DFT results

Ag2 Ca1 Ge2 Y1 in P-3m1
functional: HSEsol
compression modulus: 67 GPa

Ba2Ir in P63mc
functional: DFT (PBEsol)
compression modulus: 12 GPa

Al3 Co2 Pt1 in P4/mmm
functional: MACE-MPA-0 (machine-learned potential)
remark: doubtful: it relaxed to a cell whose proportions differ from the given one's by over 8%
compression modulus: 194 GPa

Ba4 Ge1 O12 Si3 in P1
functional: rigid-ion Morse (force field)
compression modulus: 38 GPa

As2 Mg1 Zn2 in P-3m1
functional: HSE06 hybrid DFT
compression modulus: 67 GPa

Ge1 Mg1 S4 Zn1 in I-4
functional: PET-OMat-S+D3(BJ) (machine-learned potential)
compression modulus: 44 GPa

Nb2AsP in Imm2
functional: SevenNet-0 (machine-learned potential)
compression modulus: 163 GPa

Bi1 In1 Sb2 Se6 in Cm
functional: rVV10
compression modulus: 36 GPa

S3 Se3 Ti2 Zr1 in P3m1
functional: rVV10
compression modulus: 38 GPa

ScAl4Sb2P3 in P1
functional: r2SCAN meta-GGA
compression modulus: 68 GPa

Hg4 Se4 Te1 Zn1 in Imm2
functional: DFT (PBEsol)
compression modulus: 51 GPa

pyrite-type RuS2, at 9 GPa
functional: r2SCAN meta-GGA
compression modulus: 226 GPa

Hg2 S1 Se2 Te1 Zn2 in Pmm2
functional: DFT (PBEsol)
compression modulus: 56 GPa

Cu2 Ga1 In1 S2 Se2 in Fmm2
functional: PET-OMat-S (machine-learned potential)
compression modulus: 63 GPa

Ac1 Ga1 O4 Sr1 in I4mm
functional: SevenNet-0+D3(BJ) (machine-learned potential)
compression modulus: 144 GPa

Al2 Ca1 S4 in I422
functional: PBEsol+SOC
compression modulus: 44 GPa

antiperovskite Ba3SnO
functional: DFT (PBEsol)
compression modulus: 41 GPa

Zr5TiSn2 in I4/mmm
functional: HSE06 hybrid DFT
compression modulus: 108 GPa

hexagonal close-packed Na
functional: PET-OMAD-S (machine-learned potential)
compression modulus: 8 GPa
lab value: Na (Im-3m): bulk modulus 6.4 GPa (298 K, isothermal)

Al2 In2 P1 Sb3 in P-4m2
functional: DFT (PBEsol)
compression modulus: 53 GPa

Ag2 Cs2 Se4 Ti1 in C222
functional: DFT (PBEsol)
compression modulus: 25 GPa

O1 Y6 in P-31m
functional: SevenNet-l3i5 (machine-learned potential)
compression modulus: 36 GPa

Al6 As7 Ga1 in R3m
functional: PET-OMat-S (machine-learned potential)
compression modulus: 66 GPa

face-centered cubic Pt
functional: DFT (PBEsol)
compression modulus: 290 GPa
lab value: bulk modulus 278.3 GPa (fcc)

As1 B6 P2 Sb3 in P3m1
functional: DFT (PBEsol)
compression modulus: 125 GPa

Ag2 As1 Ba2 Sn1 in P-6m2
functional: DFT (PBEsol)
compression modulus: 46 GPa

cubic perovskite SrSiO3
functional: AFQMC
compression modulus: 226 GPa
lab value: bulk modulus 211 GPa (diamond-anvil cell P-V data)

Hg1 Se1 Te2 Zn2 in P3m1
functional: Stillinger-Weber (force field)
compression modulus: 56 GPa

Li1 Pd1 Ti1 Tl1 in F-43m
functional: BEEF-vdW
compression modulus: 93 GPa

CoInSb in F-43m
functional: DFT (PBEsol)
compression modulus: 106 GPa

Ba3CaSi8 in R32
functional: DFT (PBEsol)
compression modulus: 60 GPa

LaYGaZn in F-43m
functional: HSE12
compression modulus: 59 GPa